Calculated properties

Calculations on PtNi3GeSi3 (space group Pm) with MACE-MPA-0 (machine-learned potential) yield a softest optical mode frequency at q = 0 (negative if unstable) of 98.01 1/cm. With LDA, we obtain for SnSi₇ (tin silicide) (space group No. 215) (under biaxial strain of +1% in the (001) plane, other dimensions fixed) a softest optical mode frequency at q = 0 (negative if unstable) of 95.94 1/cm. With LDA, we obtain for Sc₂Ge₂Te₅ (space group No. 164) (under biaxial strain of +1.2% in the (0001) plane) a calculated direct gap E_g,dir of 0.644 eV. With GLLB-SC, we obtain for BaSrHf₂O₆ (barium strontium hafnium oxide) (space group No. 123) a calculated electronic band gap of 6.72 eV. Calculations on Hg2SeTe (space group P-4m2) with GGA-PBE (remark: doubtful) yield an elastic stiffness coefficient c44 of 16.76 GPa, a ν_H of 0.361, a polycrystalline P-wave velocity of 2.685 km/s, a transverse acoustic velocity v_T in polycrystalline form of 1.250 km/s and a Debye temperature derived from elastic moduli of 129.6 K. Calculations on ZnCl2 (space group Pnnm) with GGA-PBEsol yield a softest optical mode frequency at q = 0 (negative if unstable) of 14.25 1/cm, an average high-frequency dielectric constant of 4.107 and a long-wavelength index of refraction (isotropic average) of 2.027. In experiments on ZnCl2 (phase not stated), the refractive index is 1.681 (at 589 nm). Calculations on NbVS₄ (niobium vanadium sulfide) (space group No. 187) with LDA yield an average volume per atom of 17.2 Å^3/atom. With GFN1-xTB (tight binding), we obtain for Ge₃C (space group No. 156) an elastic stiffness coefficient c44 of 33.63 GPa. Calculations on Se (space group No. 152) with PBE+D3(BJ) yield an average volume per atom of 24.4 Å^3/atom. Experimentally, it has a volume of 27.10 Å³/atom (diffraction). With r²SCAN, we obtain for Co₃Ni₂Si₁₀ (cobalt nickel silicide) (space group No. 12) (uniaxially strained by -3% along [100]) an average volume per atom of 12.4 Å^3/atom. Calculations on a sheet of MoTe2 (+1.2% biaxial strain in its plane) with GGA-PBEsol yield a softest optical mode frequency at q = 0 (negative if unstable) of 117.3 1/cm. Calculations on Th₂CeO₆ (thorium cerium oxide) (space group No. 71) (uniaxially strained by +1.6% along [001]) with r2SCANh yield a calculated direct gap E_g,dir of 3.019 eV. Calculations on NbAl5 (space group P6322) with GGA-PBE yield a formation energy per atom of -0.21 eV/atom. Calculations on KLiBi₂O₆ (potassium lithium bismuth oxide) (space group No. 155) (lattice parameters set to KLiNb₂O₆ values) with HSE06@PBE yield a calculated direct gap E_g,dir of 1.500 eV. With GGA-PBE, we obtain for the Co-Al compound CoAl₂ (space group No. 164) (spin-paired calculation) a calculated electronic band gap of 0.00 eV. With GGA-PBEsol, we obtain for Li₂CrF₆ (lithium chromium fluoride) (space group No. 136) (uniaxially strained by -0.5% along [001]) an average volume per atom of 10.2 Å^3/atom. Experimentally, unstrained Li2CrF6 (P21/c) has a volume of 10.38 Å³/atom (diffraction). With GGA-PBE, we obtain for orthorhombic ZnGeN2 (space group Pna21) (+1.5% shear strain between [001] and [010]) an electron effective mass m* of 0.19 m0. Calculations on KLiMoO₄ (potassium lithium molybdenum oxide) (space group No. 8) with r²SCAN (remark: doubtful: it includes the strain energy of another functional's geometry) yield a formation energy per atom of -2.23 eV/atom. Calculations on α-SnO (space group No. 129) with rev-vdW-DF2 yield a unit-cell parameter a of 3.846 angstrom, a cell parameter along the c axis of 4.846 angstrom, a crystal density of 6.242 g/cm^3 and a ⟨d_NN⟩ of 2.246 angstrom. As measured, it has a = 3.802, c = 4.836 Å (tetragonal) and a density of 6.45 g/cm³ (tetragonal, 298 K). With HSE06@PBE, we obtain for a 2D form of YOCl a calculated electronic band gap of 6.71 eV. Calculations on geikielite (MgTiO₃) (space group No. 148) (under an applied pressure of 2.5 GPa) with PET-MAD-S 1.6 (machine-learned potential) (remark: without LO-TO splitting) yield a maximum zone-center phonon frequency (no LO-TO splitting) of 705 1/cm. When MgTiO3 (R-3) at ambient pressure is measured, the highest zone-centre phonon is 714 cm⁻¹ (powder, 293 K, Raman spectroscopy). Calculations on Ga₂Al₂SbAs₃ (space group No. 42) (under an applied pressure of 4 GPa) with GGA-PBEsol yield an average volume per atom of 23.0 Å^3/atom. With GGA-PBE, we obtain for the Eu-Ga-Al compound EuGa₃Al (space group No. 107) a formation energy per atom of -0.41 eV/atom. Calculations on GaAlAsSb (space group No. 160) with GGA-PBEsol yield a harmonic mean of the directional hole effective masses of 0.111 m0, a Hill shear modulus of 34.85 GPa, a modulus of elasticity (Hill average) of 87.84 GPa, an elastic stiffness coefficient c11 of 114.5 GPa and an elastic stiffness coefficient c12 of 37.94 GPa. With GGA-PBEsol, we obtain for ZrWC2 (space group P-6m2) an electronic DOS in a window of about ±0.2 eV centered on the Fermi energy of 0.642 states/eV per atom, a Fermi-surface average of v_F of 3.103 10⁵ m/s, a Hill shear modulus of 134.3 GPa, a modulus of elasticity (Hill average) of 347.5 GPa, an elastic stiffness coefficient c11 of 483.7 GPa and an elastic stiffness coefficient c12 of 164.2 GPa. With LDA, we obtain for Zn₃GeO₄ (space group No. 8) (remark: doubtful: the gap is so narrow that the bands may be inverted) an electron effective mass m* of 0.16 m0. With LDA, we obtain for CdMn₅Se₆ (cadmium manganese selenide) (space group No. 12) (lattice parameters set to CdMn₅Te₆ values) a net magnetization of 1.78 μB/atom. With GGA-PBE, we obtain for ScGaO₃ (scandium gallium oxide) (space group No. 12) an electron effective mass m* of 0.43 m0. With WC, we obtain for HfWO₅ (hafnium tungsten oxide) (space group No. 7) a calculated direct gap E_g,dir of 1.028 eV. With GGA-PBEsol, we obtain for GaAl6As5Sb2 (space group R3m) (+0.8% biaxial strain in the (0001) plane) an energy difference ΔE with respect to the unstrained lattice of 1.321 meV/atom and a mean in-plane stress σ_∥ (positive = tensile) of 1.088 GPa. With MACE-MPA-0+D3(BJ) (machine-learned potential), we obtain for GeSi3O8 (space group P321) (P321 order with 50% unlike pairs) a configurational energy (P3 ordering taken as zero) of -0.062 meV/atom. Calculations on BiTaO₄ (bismuth tantalum oxide) (space group No. 141) with GGA-PBEsol yield a calculated electronic band gap of 2.80 eV. Measurements on BiTaO4 (phase not stated) find a band gap of 2.7 eV.